Computed values

Formula, Space group, Case, Theory, Remark, Result, observed
CoPSe, Pbca, -, PBEsol, -, Hill-averaged shear modulus G_H 113.5 GPa; isotropic Young's modulus in the Voigt–Reuss–Hill (VRH) scheme 273.5 GPa; ν_H 0.205; polycrystalline longitudinal sound velocity 6.825 km/s; shear sound speed (polycrystalline) 4.159 km/s; elastic-constant Debye temperature T_D 564.2 K, -
TiNbPdZn, "P4mm, no. 99", "neutral Pd-on-Nb antisite, 32-atom cell", PBEsol, "doubtful: the average over energy may be far from the value at the Fermi level itself, and can even change the other way", mean density of states in a window of roughly ±0.4 eV centred on E_F 0.796 states/eV per atom, -
Mg2SnSiP4(100), "I-4, no. 82", 14.5 Å film, N12-SX, -, calculated band-gap energy 1.78 eV, -
TiTa2NbC4(110), "P4mm, no. 99", 8.8 Å film, HSEsol, -, mean density of states in a window of roughly ±0.2 eV centred on E_F 0.242 states/eV per atom, -
HfSn2GeO8(100), "Cmmm, no. 65", 9.9 Å film, HSE06, -, calculated band-gap energy 2.75 eV, -
Ni3Sn2Sb(110), "Cmcm, no. 63", 5.9 Å film, r2SCAN, -, γ_surf 1.26 J m⁻², -
Hf2Pt3Ni3, "P63/mmc, no. 194", -, HSE06, -, mean density of states in a window of roughly ±0.4 eV centred on E_F 0.111 states/eV per atom, -
Au2PdSn, "I-4m2, no. 119", -, r2SCAN, -, average volume per atom 17.8 Å³ per atom, -
Co4N, Pm-3m, -, PBEsol+SOC, -, mean density of states in a window of roughly ±0.4 eV centred on E_F 1.229 states/eV per atom; maximum local spin moment 1.898 Bohr magnetons; largest absolute orbital contribution to an atom's magnetic moment 0.146 Bohr magnetons, "Co4N (Pm-3m): ordered moment = 1.48 μB (film, for Co, 300 K, XMCD)"
Ni6Co5Pt, Pm, -, r2SCAN, -, average volume per atom 11.1 Å³ per atom, -
SnO2 (tin(IV) oxide), "Fd-3m, no. 227", "(001) face, 4.5 Å film", LAK, doubtful: it includes the strain energy of another functional's geometry, γ_surf 1.06 J m⁻², -
In2SnO5, Cmcm, -, HSE12, -, calculated band-gap energy 3.45 eV, -
AlB2-type ScB2, P6/mmm, "Ga substituting for Sc, 25% Ga", HSE06, -, mean density of states in a window of roughly ±0.4 eV centred on E_F 0.240 states/eV per atom, -
A15 elemental iron, -, -, HSE06, -, calculated band-gap energy 0.00 eV, "Fe (Im-3m): band gap = 0 eV (a metal, no gap)"
Ba3SiO5 (tribarium silicate), "I4/mcm, no. 140", "Br on the O site (next to 6 Ba), 1 in 20", rVV10, doubtful, net spin magnetic moment per cell 0.039 Bohr magnetons; maximum local spin moment 0.001 Bohr magnetons, -
Cd2HgTe3, "Imm2, no. 44", -, SevenNet-l3i5 (machine-learned potential), -, enthalpy of formation -0.37 eV/atom, -